First-principles data

[HSE06] monoclinic Li₂ThSnS₄ (space group P2/m): calculated least direct gap = 1.74 eV, calculated band gap with spin-orbit coupling = 1.55 eV, calculated least direct gap with spin-orbit coupling = 1.74 eV
[HSE06] monoclinic CaLuF₅ (space group C2/c): calculated least direct gap = 9.39 eV, calculated band gap with spin-orbit coupling = 9.36 eV, calculated least direct gap with spin-orbit coupling = 9.36 eV
[HSE06] half-Heusler titanium cobalt antimonide: calculated least direct gap = 2.40 eV, calculated band gap with spin-orbit coupling = 1.39 eV, calculated least direct gap with spin-orbit coupling = 2.37 eV
[HSE06] triclinic Tl₂CrUCl₈ (space group P1̄): calculated least direct gap = 2.52 eV
[HSE06] monoclinic Ag₃MgF₆ (space group P2₁/c): calculated least direct gap = 1.66 eV
[HSE06] monoclinic NiFeNbO₄F₂ (space group Pm): calculated least direct gap = 3.35 eV
[HSE06] monoclinic YBiO₃ (space group C2/c): calculated least direct gap = 4.36 eV, calculated band gap with spin-orbit coupling = 4.03 eV, calculated least direct gap with spin-orbit coupling = 4.15 eV [measured: YBiO3 (defective fluorite-type cubic, Fm-3m): smallest direct gap = 3.6 eV (film, spectroscopic ellipsometry and optical transmission)]
[HSE06] orthorhombic Sr₃Ca₄Sn₄ (space group Immm): calculated least direct gap = 0.31 eV, calculated band gap with spin-orbit coupling = 0.28 eV, calculated least direct gap with spin-orbit coupling = 0.28 eV